Computed values

At the PET-OMat-S (machine-learned potential) level, ZrWMo2N4 in No. 164 (remark: without LO-TO splitting) shows an ω_max(Γ) of 794 cm⁻¹.
At the MACE-MPA-0 (machine-learned potential) level, Mn3Cu3HgAl5 in No. 99 (remark: without LO-TO splitting) shows an ω_max(Γ) of 299 cm⁻¹.
According to PET-OMat-S (machine-learned potential), Pt8Ge3Si5 in Cm (remark: without LO-TO splitting) has an ω_max(Γ) of 383 cm⁻¹.
At the r2SCAN level, Mg6SeTe5 in No. 65 (+1.6% biaxial strain parallel to (001)) (remark: without LO-TO splitting) shows an ω_max(Γ) of 202 cm⁻¹.
Experimentally, LiI (Fm-3m) has a highest zone-centre phonon of 144 cm⁻¹ (film, far-infrared transmission). According to PBE, hexagonal LiI (+1.2% biaxial strain parallel to (0001)) (remark: without LO-TO splitting) has an ω_max(Γ) of 284 cm⁻¹.
According to MACE-MPA-0+D3(BJ) (machine-learned potential), PbAl2ZrO6 in P4/mmm (remark: without LO-TO splitting) has an ω_max(Γ) of 850 cm⁻¹.
At the PBEsol level, WCu in No. 123 (-3% biaxial strain parallel to (001)) (remark: without LO-TO splitting) shows an ω_max(Γ) of 243 cm⁻¹.
At the PET-OMat-S (machine-learned potential) level, Hf2Nb3N5 in No. 187 (remark: without LO-TO splitting) shows an ω_max(Γ) of 628 cm⁻¹.